* GeSiO3 (Amm2, no. 38): DFT-r2SCAN effective mass of electrons 0.57 m₀
* LuTaO4 (Cmmm): DFT-r2SCAN (remark: doubtful) effective mass of electrons 0.90 m₀
* ZnSnO2 (P4mm, no. 99), external pressure of 3 GPa: rev-vdW-DF2 effective mass of electrons 0.47 m₀
* Cu3TeS3Cl (R3m, no. 160), +3% shear deformation between [1-100] and [11-20]: DFT-PBEsol effective mass of electrons 0.56 m₀
* MgZn4Se3Te2 (R3m, no. 160): DFT-PBEsol effective mass of electrons 0.09 m₀
* ZrSi5N8 (Pm, no. 6): GFN1-xTB (tight binding) (remark: doubtful) effective mass of electrons 4.71 m₀
* CsCu3S2 (P-3m1, no. 164), under uniaxial strain of -4.5% in the [1-100] direction, other dimensions fixed: r2SCAN+D3(BJ) (remark: doubtful) effective mass of electrons 0.46 m₀
* InNbO4 (Cmmm, no. 65), lattice parameters set to BiNbO4 values: DFT-r2SCAN effective mass of electrons 0.48 m₀
* W4S7Te (Cm, no. 8), under uniaxial strain of +1.6% in the [100] direction, other dimensions fixed: PBE+D3(BJ) effective mass of electrons 0.63 m₀
* In3Al5N8 (P3m1, no. 156), +1.5% strain applied along the [0001] axis: DFT-PBEsol effective mass of electrons 0.17 m₀
* tausonite (SrTiO3): DFT (LDA) effective mass of electrons 0.51 m₀ [experiment: electron mass = 1.5 mₑ (a cyclotron mass, at a low temperature, by quantum oscillations, on electron-doped single crystals)]
* MnZnTe2 (P-4m2), -0.75% biaxial strain in the (001) plane: DFT-PBEsol effective mass of electrons 0.65 m₀
* Pb5CdTe6 (C2/m, no. 12), under uniaxial strain of +2% in the [100] direction, other dimensions fixed: DFT-PBEsol (remark: doubtful: the gap is so narrow that the bands may be inverted) effective mass of electrons 0.17 m₀
* WMoS4 (P-6m2, no. 187), +5.4% shear deformation between [1-100] and [0001]: PBE+D3(BJ) (remark: doubtful) effective mass of electrons 0.55 m₀
* Mn3SSe2 (C2/m, no. 12): DFT-PBEsol (remark: doubtful) effective mass of electrons 0.77 m₀
* HfZr3Se6S2, ultrathin sheet: DFT-PBEsol effective mass of electrons 0.29 m₀